Task: estimate the r²SCAN result for Al5Ba4GaSr (P-6m2).
Answer: unit-cell parameter a 6.027 Å and unit-cell parameter c 10.99 Å

Task: estimate the DFT-LDA result for Ni2SeY2 (R-3m).
Answer: electronic density of states near the Fermi level (within about 0.2 eV) 0.895 states/eV per atom and highest spin moment of any atom 0.000 Bohr magnetons

Q: What does PET-OMAD-S (machine-learned potential) give for Pd4VW(110) surface (P4/mmm) (film thickness 3.9 Å)?
A: The surface formation energy is 2.17 J/m2.

Q: What does r²SCAN give for a neutral Pt-on-Cu antisite in Ca2Pt3Cu (R-3m) (24-atom cell)?
A: The mean outward NN displacement Δr around the defect is 0.062 Å and the displacement d_max of the most displaced host atom is 0.071 Å.

Task: estimate the r²SCAN result for AgPdS4 (P2/c).
Answer: unit-cell parameter a 7.901 Å, unit-cell parameter b 4.054 Å, unit-cell parameter c 8.608 Å, volumetric mass density 4.748 g cm⁻³, nearest-neighbor distance averaged over all atoms 2.179 Å and angle β between the conventional lattice vectors a and c 119.6 deg

Q: What does HSE give for Nb9Ta (P4/mmm)?
A: The electronic density of states near the Fermi level (within about 0.2 eV) is 1.269 states/eV per atom.

Q: What does r²SCAN-L give for PbBiSbO6 (P312)?
A: The electron effective mass is 0.48 mₑ.

Task: estimate the GGA-PBEsol result for a Ba-on-Sr substitution in Au2CaSn2Sr (P-3m1) (on 1 of 6 sublattice sites).
Answer: unit-cell parameter a 4.784 Å, unit-cell parameter c 7.558 Å, mean dopant–neighbour distance over the 14 closest atoms 3.610 Å and lattice volume change on a per-atom basis 1.236 %

Task: estimate the GGA-PBEsol result for the neutral N vacancy (next to 2 V and 4 W) in N4VW3 (Pmm2) (32 atoms/cell).
Answer: electronic density of states near the Fermi level (within about 0.4 eV) 0.425 states/eV per atom

Task: estimate the PET-OMAD-S (machine-learned potential) result for a Hg-on-Zn substitution (next to 4 Ta and 8 Zn) in CuTaZn2 (P4mm) (on 1 of 16 sublattice sites).
Answer: substitution energy 0.56 eV

Q: What does GGA-PBEsol give for Au3Bi3In4(11-20) surface (P3m1) (film thickness 6.7 Å)?
A: The surface formation energy is 0.46 J/m2.

Task: estimate the GGA-PBEsol result for ilmenite-type calcium metastannate(11-20) surface (film thickness 8.3 Å).
Answer: ionization potential (IP) 6.34 eV
As measured, CaSnO3 (Pnma) has an ionisation energy of 8.207 eV (film, 17 nm, in situ UPS).

Task: estimate the PET-MAD-S 1.6 (machine-learned potential) result for SrMgCu2Ga2 (P-3m1) (remark: without LO-TO splitting).
Answer: maximum zone-center phonon frequency (no LO-TO splitting) 267 1/cm

Q: What does r²SCAN+SOC give for Ag4AuIn(100) surface (C2/m) (film thickness 17.3 Å) (remark: doubtful: it includes the strain energy of another functional's geometry)?
A: The surface formation energy is 0.95 J/m2.

Q: What does r²SCAN give for a neutral O vacancy (2-fold site) in Ba3MnGe2O8 (P-3m1) (28-atom cell)?
A: The mean outward NN displacement Δr around the defect is -0.226 Å and the displacement d_max of the most displaced host atom is 0.226 Å.

Q: What does TM give for the neutral Zr self-interstitial in dizirconium carbide (Zr2C) (P-3m1) (27 atoms/cell)?
A: The electronic density of states near the Fermi level (within about 0.4 eV) is 0.852 states/eV per atom.

Task: estimate the GGA-PBEsol result for AuPt(100) surface (Cmmm) (film thickness 8.3 Å) (remark: doubtful).
Answer: electronic density of states near the Fermi level (within about 0.2 eV) 1.003 states/eV per atom

Q: What does rev-vdW-DF2 give for a sheet of gamma-PdCl2 (P21/c) (2 layers)?
A: The electron effective mass is 0.73 mₑ.

Q: What does HSE12s give for a thin (100)-oriented layer of MgRh2Zn2 (around 14 Å in thickness, indices relative to the ordered structure's axes, outermost Zn exchanged for Cd)?
A: The work function Φ is 4.00 eV.

Task: estimate the r²SCAN result for the (10-10) surface of Sc4Rh2NiGa (R-3m) (5.2 Å film).
Answer: work function Φ 3.37 eV

Q: What does optB88-vdW give for In substituting for Mo (site 1 of 2) in γ'-MoC (P63/mmc) (1 in 16)?
A: The electronic density of states near the Fermi level (within about 0.4 eV) is 0.451 states/eV per atom.

Q: What does GGA-PBEsol give for N3Ta2W(11-20) surface (P-6m2) (film thickness 8.7 Å)?
A: The surface formation energy is 2.70 J/m2.

Q: What does GGA-PBEsol give for CoPdTiZr(110) surface (P4mm) (film thickness 4.2 Å)?
A: The work function Φ is 3.83 eV.

Task: estimate the PET-OMAD-S (machine-learned potential) result for a neutral Ti vacancy in ScTiPd2 (P4/mmm) (32-atom cell, from the pure elements).
Answer: energy of formation 1.53 eV

Q: What does GGA-PBEsol give for the (10-10) surface of Ti5Ta (P-62m) (13.0 Å film)?
A: The work function Φ is 3.29 eV.

Q: What does rVV10 give for AsBrS (P21/m)?
A: The electron effective mass is 0.26 mₑ.

Task: estimate the GGA-PBEsol result for GeMgNa4Se6Si (P1).
Answer: electron effective mass 0.67 mₑ

Q: What does PET-MAD-S 1.6 (machine-learned potential) give for the neutral S vacancy in S3Se4Sn4Te (R3m) (relative to the pure elements, supercell of 24 atoms) (remark: doubtful)?
A: The energy of formation is 1.50 eV.

Q: What does HSE give for the neutral Ni vacancy (5-fold site) in Ni3Si3Y (I4/mmm) (relative to the pure elements, supercell of 28 atoms) (remark: doubtful: it includes the strain energy of another functional's geometry)?
A: The energy of formation is 2.33 eV.

Task: estimate the MS-B86bl result for the (010) surface of Mo3CoNi2Si3 (Imm2) (8.1 Å film).
Answer: work function Φ 4.49 eV

Task: estimate the PET-MAD-S 1.6 (machine-learned potential) result for C2HfMo2N2Ta (C2/m).
Answer: E_form -0.69 eV atom⁻¹

Q: What does r²SCAN give for an Au-on-Pt substitution (next to 6 Al and 3 Zr) in AlPtZr (P-62c) (on 1 of 12 sublattice sites)?
A: The electronic density of states near the Fermi level (within about 0.4 eV) is 0.409 states/eV per atom.